Calculated properties

URbS2 in R-3m, rhombohedral | r²SCAN+rVV10 | atomic volume 28 Å^3/atom
AlHfIr2 in I4/mmm, tetragonal | r2SCAN | Ir-site Vzz 10.4 ×10²¹ V/m² | (Vxx − Vyy)/Vzz at the Ir site 0.00 | size of the Ir NMR quadrupolar coupling CQ 206 MHz | highest-frequency Ir NQR line 103 MHz | Hf-site Vzz -1.97 ×10²¹ V/m²
ZnPdTi in P4/nmm, tetragonal | r2SCAN | number of electrons per f.u. not assigned to any atom 0.07
NpNa5O6 in C2/m, monoclinic, electron carriers | HSE06 + spin-orbit coupling (remark: The electrons are so heavy that they may hop rather than move in bands, which the calculation assumes) | Seebeck coefficient S at T = 600 K and doping concentration 1e+18 cm⁻³ -816 uV/K | Seebeck coefficient S at T = 600 K and doping concentration 1e+19 cm⁻³ -617 uV/K | Seebeck coefficient S at T = 600 K and doping concentration 1e+20 cm⁻³ -418 uV/K | Seebeck coefficient S at T = 600 K and doping concentration 1e+21 cm⁻³ -214 uV/K
IrRb2Cl2F4 in C2/m, monoclinic, Mössbauer signal from 193Ir nuclei | r2SCAN | Ir Mössbauer ΔEQ -6.41 mm/s | Ir-site Vzz -41.5 ×10²¹ V/m² | (Vxx − Vyy)/Vzz at the Ir site 0.11
Sn6Ir4Y in I-42m, tetragonal | r2SCAN | Ir-site Vzz -7.56 ×10²¹ V/m² | (Vxx − Vyy)/Vzz at the Ir site 0.42 | size of the Ir NMR quadrupolar coupling CQ 149 MHz | highest-frequency Ir NQR line 76.7 MHz
Bi4Te5S in Cm, monoclinic | HSE06 + spin-orbit coupling | Seebeck coefficient α (undoped, direction of maximum σ, T = 900 K) -20 uV/K | Seebeck coeff. (intrinsic, 2nd most conductive direction, 900 K) -36 uV/K
NpRb4O6 in R-3c, rhombohedral | r2SCAN | splitting between the top valence band and the next same-spin band 0.00 eV
CrCu2S4 in I-42m, tetragonal | r²SCAN+rVV10 and r²SCAN | electron polaron mass 2.0 m_0
a-Ga13In8Se79 | r2SCAN | static dielectric constant 11.934
AgAlTeSe in I212121 | r²SCAN+rVV10 | rms displacement of Ag along the a axis at 298 K 0.198 Å | √⟨u_b²⟩ of Ag at 298 K 0.174 Å | u_rms of Ag along c at 298 K 0.185 Å | rms displacement of Al along the a axis at 298 K 0.117 Å | √⟨u_b²⟩ of Al at 298 K 0.119 Å | u_rms of Al along c at 298 K 0.115 Å
Y2OS2 in P2_1/c, monoclinic, interstitial S (S_i) | r²SCAN with HSE06 band edges (remark: further charges may be stable) | zero-phonon line for hole capture in charge state -2 2.16 eV | lattice reorganization energy λ (h⁺ capture, initial q = -2) 0.90 eV | avg. phonon energy (h⁺ capture at q = -2) 32 meV | luminescence band maximum for radiative capture of a hole by the defect with charge -2 1.26 eV
Zn2HgTl2I6 in P-1, triclinic | r²SCAN+rVV10 | Hg-site Vzz 3.21 ×10²¹ V/m² | (Vxx − Vyy)/Vzz at the Hg site 0.83 | size of the Hg NMR quadrupolar coupling CQ 30.0 MHz | highest-frequency Hg NQR line 16.6 MHz
Mo3BaO10 in P2_1/c, monoclinic, Nb-for-Mo substitution (Nb_Mo), site 4e at 0.33 0.65 0.63, in the growth that favours it most | r²SCAN with HSE06 band edges (remark: further charges may be stable) | defect formation energy at the valence band maximum (q = -1) 3.27 eV
MgCuP4O12 in C2/c, monoclinic, at 300 K | r2SCAN | phonon thermal conductivity along b 2.4 W m⁻¹ K⁻¹ | c-axis lattice thermal conductivity 2.4 W m⁻¹ K⁻¹
CuAu-type InCuTe2 | GW (G₀W₀@r²SCAN) | calculated band gap Eg 0.8 eV [experimental value: InCuTe2 (I-42d): band gap 0.95 eV]
CuPtRhHf in Pmmm, orthorhombic | r2SCAN | Pt-site Vzz 20.8 ×10²¹ V/m² | (Vxx − Vyy)/Vzz at the Pt site 0.46
AlInO2 in R-3m, rhombohedral | r2SCAN | size of the Al NMR quadrupolar coupling CQ 4.47 MHz | highest-frequency Al NQR line 1.34 MHz
Ni6MnW in P4/mmm, tetragonal | r²SCAN + spin-orbit coupling | mL(Mn) with spins along the c direction 0.019 μB | μ_orb of Mn (spins ∥ a) 0.017 μB
Fe2Rb2Br7 in P1, triclinic | r²SCAN+U+rVV10 shifted to the HSE06 gap | n(0) 1.85 | electronic dielectric constant 3.44 | optical constant n at 589 nm 2.03 | long-wavelength birefringence 0.057 | Δn at 589 nm 0.207 | photon energy at which the direct absorption coefficient reaches 1 μm⁻¹ 1.60 eV
CuSrGe2 in Cmcm, orthorhombic | r2SCAN | shear modulus 35.3 GPa | Young's modulus (Y) 90.1 GPa | transverse contraction ratio 0.28 | universal anisotropy index A^U 0.60 | B/G ratio 1.89 | speed of longitudinal sound waves 4.37 km s⁻¹
NiHgCuF6 in P4_2nm, tetragonal | r²SCAN+U | Hg-site Vzz -15.4 ×10²¹ V/m² | (Vxx − Vyy)/Vzz at the Hg site 0.87
spinel ZnIn2O4 in Fd-3m, Cl on O's site, in the growth that favours it most | r²SCAN with HSE06 band edges (remark: further charges may be stable) | defect formation energy at the valence band maximum (q = 0) 0.92 eV
AuRbCsSb in P2_1/m, monoclinic, Mössbauer signal from 197Au nuclei | r²SCAN+rVV10 | Au Mössbauer ΔEQ -5.52 mm/s | Au-site Vzz -51.9 ×10²¹ V/m² | (Vxx − Vyy)/Vzz at the Au site 0.13